{"compound": "Mo2N", "space_group": "I41/amd", "method": "PBE+D3", "elastic modulus C33 [GPa]": 413, "elastic modulus C44 [GPa]": 54.6, "elastic modulus C66 [GPa]": 157}
{"compound": "CaZn2P2", "space_group": "P-3m1", "method": "PBE+D3", "E_form [eV per atom]": -0.74}
{"compound": "strontium hafnium oxide", "space_group": "Pnma", "method": "vdW-DF-cx", "cell parameter a [Å]": 5.789, "lattice constant b [Å]": 8.148, "lattice parameter c [Å]": 5.755, "observed": "a = 4.069 Å (perovskite, pseudocubic one-formula cell, on the paper's own axes)"}
{"compound": "Hg2SO4", "space_group": "P2/c", "method": "r²SCAN+D4", "E_form [eV per atom]": -1.08, "observed": "formation enthalpy = -740 kJ/mol (298.15 K, CODATA evaluation of measurements)"}
{"compound": "Ca3Ga3TaSi2O14", "space_group": "P321", "method": "r²SCANh", "average volume per atom [Å³ per atom]": 12.2, "observed": "volume = 12.34 Å³/atom (293 K, diffraction)"}
{"compound": "CsBa2SnS4Cl", "space_group": "P21/c", "method": "B3LYP", "E_form [eV per atom]": -1.77}
{"compound": "cotunnite-type SrH2", "space_group": "Pnma", "method": "DFT-HSE06", "cell parameter a [Å]": 6.356, "lattice parameter c [Å]": 7.282, "observed": "a = 6.382, b = 3.874, c = 7.322 Å (powder X-ray diffraction, on the paper's own axes)"}
{"compound": "Ni₃₁Si₁₂", "space_group": "P321", "method": "HSEsol", "E_form [eV per atom]": -0.54, "observed": "formation enthalpy = -1850 kJ/mol"}
{"compound": "perovskite YFO", "method": "DFT-PBEsol", "remark": "of the electrons alone, at long wavelengths", "index of refraction (n)": 3.85, "optical birefringence": 0.348, "observed": "size of the birefringence = 0.034 (single crystal, n_a - n_b, light along c, wavelengths 1100-1800 nm; later compensator data somewhat smaller, polarization rotation spectrum)"}
{"compound": "rock-salt sodium bromide", "method": "revPBE+D3", "elastic modulus C33 [GPa]": 54.2, "elastic modulus C44 [GPa]": 9.7, "elastic modulus C66 [GPa]": 9.7, "observed": "C44 = 9.7 GPa (rock-salt, single crystal, 293 K)"}
{"compound": "rock-salt sodium fluoride", "space_group": "Fm-3m", "method": "DFT-PBE", "longitudinal sound velocity [km/s]": 5.60, "S-wave velocity V_S [km/s]": 3.32, "θ_D [K]": 465, "observed": "longitudinal speed of sound = 5.666 km/s (isotropic speed), transverse speed of sound = 3.33 km/s (isotropic speed), Debye temperature = 492 K (NaCl structure, 298 K, from elastic constants)"}
{"compound": "rock-salt potassium iodide", "system": "structure from r2SCAN with the rVV10 vdW correction", "method": "PBE0", "calculated lowest direct bandgap [eV]": 5.72, "observed": "optical gap = 5.8 eV (lowest absorption peak)"}
{"compound": "Zn₂MoO₇Te", "space_group": "P2₁", "method": "PBE0", "E_form [eV per atom]": -1.58}
{"compound": "europium(III) vanadate", "space_group": "I4₁/amd", "method": "HSE06+D3", "calculated lowest direct bandgap [eV]": 3.60}
{"compound": "ErFeO3", "space_group": "Pnma", "method": "PBE0", "remark": "in its own antiferromagnetic order; 4f moments left out", "magnetic moment [μ_B/atom]": 0.00}
{"compound": "6H-perovskite ZnBa₃Sb₂O₉", "method": "HSEsol", "average volume per atom [Å³ per atom]": 13.9, "observed": "volume = 14.29 Å³/atom (diffraction)"}
{"compound": "OsNaO₃", "space_group": "Pnma", "method": "revPBE", "cell parameter a [Å]": 5.456, "lattice constant b [Å]": 7.688, "lattice parameter c [Å]": 5.420, "observed": "a = 5.384, b = 7.58, c = 5.328 Å (synchrotron powder XRD, on the paper's own axes)"}
{"compound": "cubic sodium monosulfide", "method": "r²SCAN0", "bulk modulus [GPa]": 32, "observed": "bulk modulus = 49.4 GPa (antifluorite, isothermal, literature value used as model input)"}
{"compound": "Rb₃Sb₂Br₉", "space_group": "P-3m1", "method": "B3LYP", "cell parameter a [Å]": 8.187, "lattice parameter c [Å]": 9.960, "observed": "a = 7.939, c = 9.718 Å (diffraction)"}
{"compound": "cubic perovskite potassium metaniobate", "method": "optB88-vdW", "average volume per atom [Å³ per atom]": 12.9, "observed": "KNbO3 (P4mm): volume = 12.98 Å³/atom (diffraction)"}
{"compound": "rock-salt LaP", "space_group": "Fm-3m", "method": "DFT-PBEsol", "cell parameter a [Å]": 5.978, "observed": "a = 6.01 Å (rock-salt)"}
{"compound": "MgCs₂Ge₃Se₈", "space_group": "P2₁2₁2₁", "method": "B3LYP", "remark": "it relaxed far from the starting structure", "average volume per atom [Å³ per atom]": 37.9, "observed": "volume = 30.95 Å³/atom (293 K, diffraction)"}
{"compound": "kagome-staircase nickel orthovanadate", "method": "DFT-r2SCAN", "cohesive energy [eV per atom]": 5.51}
{"compound": "Cu₂CsI₃", "space_group": "Cmcm", "method": "HSEsol", "average volume per atom [Å³ per atom]": 34.3, "observed": "volume = 34.94 Å³/atom (diffraction)"}